CuMnO2(OH)2 (Cm) / r2SCAN+rVV10 / formation energy from the elements: -1.37 eV atom⁻¹
ilmenite-type ZnTiO3 / r2SCAN (remark: the crystal is unstable) / −ΔE_rxn with Si(s): 2.65 eV per Si atom
Ba4CoOS4 (P4/nmm) / r2SCAN / largest site-resolved magnetic moment: 2.18 μ_B / saturation magnetization: 0.00 T / magnetic energy difference ΔE = E_other − E_FM (lowest-energy other order): -143 meV per magnetic atom
Mn2MoO4 (Fd-3m) / r2SCAN / largest site-resolved magnetic moment: 4.11 μ_B / saturation magnetization: 1.12 T
CuSeS (P213) / PBE / ρ: 5.37 g/cm³ / signed distance to the hull of all other phases (positive above): 63 meV per atom / energy of cohesion: 3.14 eV atom⁻¹ / electronic density of states at the Fermi level N(E_F): 0.57 per eV per atom
TeBr2 (P2_1/c) / rev-vdW-DF2 / formation energy from the elements: -0.22 eV atom⁻¹
La4Ni3O12 (R-3) / r2SCAN+U / atomic volume: 11.4 A^3/atom
Cs2GeSe4 (C2/m) / HSE06 / calculated band gap: 2.63 eV
LiCuO2 (R-3m) / HSE06+D3 / calculated direct band gap: 2.82 eV / ρ: 5.22 g/cm³
γ-CuBr (F-43m) / HSE06 / calculated band gap: 2.22 eV; vs measured: band gap 2.94 eV (cubic, 293 K)
beta-Li3PO4 (Pmn2_1) / PBE / magnetic moment per atom: 0.00 μ_B/atom
FrMnF3 (R-3m) / r2SCAN+U / calculated band gap: 3.87 eV
HgCdOCl2 (P3m1) / rev-vdW-DF2 / calculated band gap: 1.55 eV
TlMn3O6 (Cmcm) / r2SCAN / atomic volume: 14.4 A^3/atom
NaCo3O6 (C2/m) / r2SCAN / atomic volume: 11.2 A^3/atom
V3Mo2GaC4 (P6_3/mmc) / r2SCAN / atomic volume: 10.7 A^3/atom
SrHf3O4N2 (P1) / r2SCAN / ρ: 8.97 g/cm³ / signed distance to the hull of all other phases (positive above): 81 meV per atom / energy of cohesion: 7.16 eV atom⁻¹
L10 CoPd / r2SCAN / calculated band gap: 0.00 eV; vs measured: Pd0.5Co0.5 (alloy): band gap 0 eV (metallic, no gap)
Mg2Ir6B (Fm-3m) / PBE / atomic volume: 14.2 A^3/atom
NiPdCl6 (R-3) / r2SCAN+rVV10 / B_0: 48 GPa
KMoSe2 (Cmmm) / r2SCAN / ρ: 4.49 g/cm³ / signed distance to the hull of all other phases (positive above): 127 meV per atom / energy of cohesion: 3.71 eV atom⁻¹ / electronic density of states at the Fermi level N(E_F): 0.09 per eV per atom
α-FeSO4 (Cmcm) / PBE / atomic volume: 12.1 A^3/atom; vs measured: FeSO4 (Pnma): volume 11.81 Å³/atom (293 K, diffraction)
GdNi (Cmcm) / r2SCAN / largest site-resolved magnetic moment: 7.16 μ_B / saturation magnetization: 2.13 T / spin polarization ratio at the Fermi energy (absolute value): 12 % / magnetic energy difference ΔE = E_other − E_FM (lowest-energy other order): 9 meV per magnetic atom; vs measured: saturation moment per atom 3.7 μB (bulk magnetization)
Ti3Ni (Pm-3n) / r2SCAN / magnetic moment per atom: 0.00 μ_B/atom